Simulation summary

compound & symmetry & case & theory & remark & result & experimental value \\
\hline
orthorhombic In3Cd2NaBa6 & Immm & - & r²SCAN & - & DOS near E_F (about ±0.4 eV) 0.780 states/eV per atom & - \\
tetragonal Pd2Pt & I4/mmm & - & r²SCAN & without LO-TO splitting & ω_max(Γ) 195 cm^-1 & - \\
tetragonal In4AuCu & P4/mmm & - & r²SCAN & - & lowest optical phonon frequency at Γ (imaginary shown as negative) 67.23 cm^-1 & - \\
WV2C2 & R-3m & - & SevenNet-l3i5 (machine-learned potential) & - & K_0 200 GPa & - \\
rhombohedral Ti2WHfC4 & R3m & - & PBEsol & - & elastic stiffness c33 529.3 GPa; elastic stiffness c44 222.7 GPa; Poisson's ratio ν_H in the Hill approximation 0.209; speed of sound (longitudinal, polycrystalline) 7.550 km/s; transverse elastic wave velocity in the polycrystal 4.577 km/s; Debye temperature from elastic constants 687.2 K & - \\
hexagonal CsKS & P63/mmc & - & DD-r²SCANH & - & calculated minimum direct energy gap 3.554 eV & - \\
trigonal MgCd3STe3 & P3m1 & - & HSE06 & - & calculated band-gap energy 1.39 eV & - \\
B3 BeS & - & (110) plane strained biaxially by -1% & WC & - & calculated band-gap energy 2.82 eV & unstrained BeS (F-43m): band gap = 5.5 eV \\
rhombohedral LaNa2CsCl6 & R3 & - & r²SCAN+D3(BJ)-ATM & - & cell volume per atom 30.0 Å^3/atom & - \\
monoclinic InSnRbBr4Cl2 & C2 & -2.4% biaxial strain parallel to (001), zero out-of-plane strain & HSE06 & - & calculated minimum direct energy gap 3.307 eV & - \\
Cu2ZnGeSe4 & I-4 & - & PBEsol & - & enthalpy of formation -0.34 eV/atom & - \\
rhombohedral HgCd4Se5 & R3m & - & optB88-vdW & doubtful: it includes the strain energy of another functional's geometry & enthalpy of formation -0.49 eV/atom & - \\
trigonal RbGeSbBr6 & P312 & +2% [0001] uniaxial strain & SevenNet-l3i5 (machine-learned potential) & - & energy relative to the unstrained structure 0.320 meV atom⁻¹; longitudinal stress in uniaxial tension (+) or compression (−) 0.121 GPa & - \\
monoclinic Ga3AlLa4 & Cm & (001) plane strained biaxially by -1% & HSE06 & - & calculated band-gap energy 0.00 eV & - \\
tetragonal CrWV2Ta2 & P4mm & - & PBEsol & - & cell volume per atom 14.7 Å^3/atom & - \\
CdSnGe2O6 & R3 & - & rVV10 & doubtful: it relaxed to a cell whose proportions differ from the given one's by over 8% & elastic stiffness c13 38.82 GPa; elastic stiffness c33 37.26 GPa; elastic stiffness c44 10.03 GPa; Poisson's ratio ν_H in the Hill approximation 0.320 & - \\
hexagonal In3Ru2Sc3 & P-62m & - & PET-MAD-S 1.6 (machine-learned potential) & - & enthalpy of formation -0.50 eV/atom & - \\
tetragonal InAuAg2 & P4/mmm & - & PET-OMAD-S (machine-learned potential) & - & K_0 100 GPa & - \\
cubic Al4SbAs3 & P-43m & - & PET-OMat-S+D3(BJ) (machine-learned potential) & - & K_0 67 GPa & - \\
monoclinic TiSrO3 & P21/m & -3% [001] uniaxial strain & PET-MAD-S 1.6+D3(BJ) (machine-learned potential) & - & cell volume per atom 16.0 Å^3/atom & unstrained TiSrO3 (Pm-3m): volume = 11.85 Å³/atom (diffraction) \\
tetragonal Mn4C5 & I4/m & - & r²SCAN+SOC & - & net spin moment 0.84 Bohr magnetons per atom & - \\
Pb2SnGeP4 & I-4 & - & mBEEF & doubtful: it relaxed to a cell whose proportions differ from the given one's by over 8% & enthalpy of formation 0.15 eV/atom & - \\
rhombohedral Hg3CdMgS5 & R3m & - & M06-2X & - & calculated minimum direct energy gap 3.500 eV & - \\
tetragonal Mn3Nb2Sc & P4/mmm & under an applied pressure of 4 GPa & MACE-MPA-0 (machine-learned potential) & - & cell volume per atom 14.6 Å^3/atom & - \\